With MACE-MPA-0 (machine-learned potential), we obtain for Ga<sub>2</sub>IrO<sub>6</sub> (No. 58) (-2% uniaxial deformation along [100]) a volume of 11.0 Å³/atom.

Calculations on InSbSSe<sub>2</sub> (No. 156) (+1% uniaxial deformation along [11-20]) with LDA yield a volume of 24.0 Å³/atom.

With r2SCAN, we obtain for Fe<sub>4</sub>ReV (No. 216) a volume of 12.5 Å³/atom.

With PBEsol, we obtain for InAl<sub>4</sub>P<sub>2</sub>Sb<sub>3</sub> (No. 44) (+1.5% uniaxial deformation along [001]) a volume of 26.5 Å³/atom.

Calculations on Ga<sub>2</sub>Mo<sub>5</sub>C<sub>3</sub> (No. 166) with PET-OMat-S (machine-learned potential) yield a volume of 12.8 Å³/atom.

With r2SCAN, we obtain for Ta4C3P (R-3m) a volume of 12.3 Å³/atom.

Experimentally, unstrained Mo2S3 (P21/m) has a volume of 16.48 Å³/atom (diffraction). With PET-OMat-S (machine-learned potential), we obtain for Mo<sub>2</sub>S<sub>3</sub> (No. 11) (+1% uniaxial deformation along [010]) a volume of 16.8 Å³/atom.

Experimentally, CO2 (Pa-3) at ambient pressure has a volume of 14.82 Å³/atom (150 K, diffraction). With LDA, we obtain for CO<sub>2</sub> (No. 60) (P = 2 GPa) a volume of 10.8 Å³/atom.

Calculations on MoTiTa<sub>2</sub>Si<sub>4</sub> (No. 25) (+1% uniaxial deformation along [010]) with PBEsol yield a volume of 15.1 Å³/atom.

With PBEsol, we obtain for Ni4Cu3Ag2 (Imm2) a volume of 12.1 Å³/atom.

Calculations on ZrHf2SeS5 (Cm) with rev-vdW-DF2 yield a volume of 22.6 Å³/atom.

With r²SCAN+D3(BJ), we obtain for NbLa<sub>2</sub>LiO<sub>6</sub> (No. 14) a volume of 12.7 Å³/atom.

Calculations on InScO<sub>3</sub> (No. 194) with MACE-MPA-0 (machine-learned potential) yield a volume of 13.2 Å³/atom.

Calculations on AlMn<sub>3</sub>Ta<sub>2</sub> (No. 65) (+1.2% biaxial strain parallel to (001)) with MACE-MPA-0 (machine-learned potential) yield a volume of 14.1 Å³/atom.

Calculations on Al<sub>5</sub>W (No. 155) (+2% biaxial strain parallel to (10-10)) with r2SCAN yield a volume of 15.6 Å³/atom.

Calculations on In<sub>3</sub>Y<sub>6</sub>O<sub>2</sub> (No. 139) (+2.4% biaxial strain parallel to (001)) with PBEsol yield a volume of 24.5 Å³/atom.

Calculations on In<sub>3</sub>AgSb<sub>2</sub>Se<sub>2</sub> (No. 115) with SG4 yield a volume of 30.8 Å³/atom.

With PBEsol, we obtain for AgCu (P4/mmm) (-2% uniaxial strain along [100]) a volume of 14.0 Å³/atom.

As measured, Nb2CS2 (P-3m1) at ambient pressure has a volume of 15.82 Å³/atom (diffraction). With rev-vdW-DF2, we obtain for 1T-Nb<sub>2</sub>CS<sub>2</sub> (P = 0.5 GPa) a volume of 15.8 Å³/atom.

Calculations on NbTaS (No. 99) with r²SCAN+D3(BJ) yield a volume of 16.8 Å³/atom.

With HSE06, we obtain for Sr2MgCd3Sb2Bi2 (Cm) a volume of 31.5 Å³/atom.

Calculations on GaCo<sub>2</sub>Nb<sub>2</sub>As (No. 122) with MACE-MPA-0 (machine-learned potential) yield a volume of 15.8 Å³/atom.

With r2SCAN, we obtain for Bi<sub>8</sub>Pt<sub>4</sub>PdNi<sub>3</sub> (No. 164) a volume of 21.6 Å³/atom.

When unstrained GaS (P63/mmc) is measured, the volume is 21.57 Å³/atom (diffraction). With r²SCAN+D3(BJ), we obtain for β-GaS (No. 194) (+0.75% uniaxial deformation along [11-20]) a volume of 21.5 Å³/atom.